Calculated properties

According to DFT (PBEsol), L21 InCu₂Y has a volume of 17.5 Å³ per atom. Measurements on InCu2Y (Fm-3m) find a volume of 17.98 Å³/atom (diffraction).

At the PET-MAD-S 1.6+D3(BJ) (machine-learned potential) level, cubic AgBC₄N₄ (silver tetracyanoborate) [P-43m, #215] (+0.75% uniaxial strain along [111]) shows a volume of 18.6 Å³ per atom.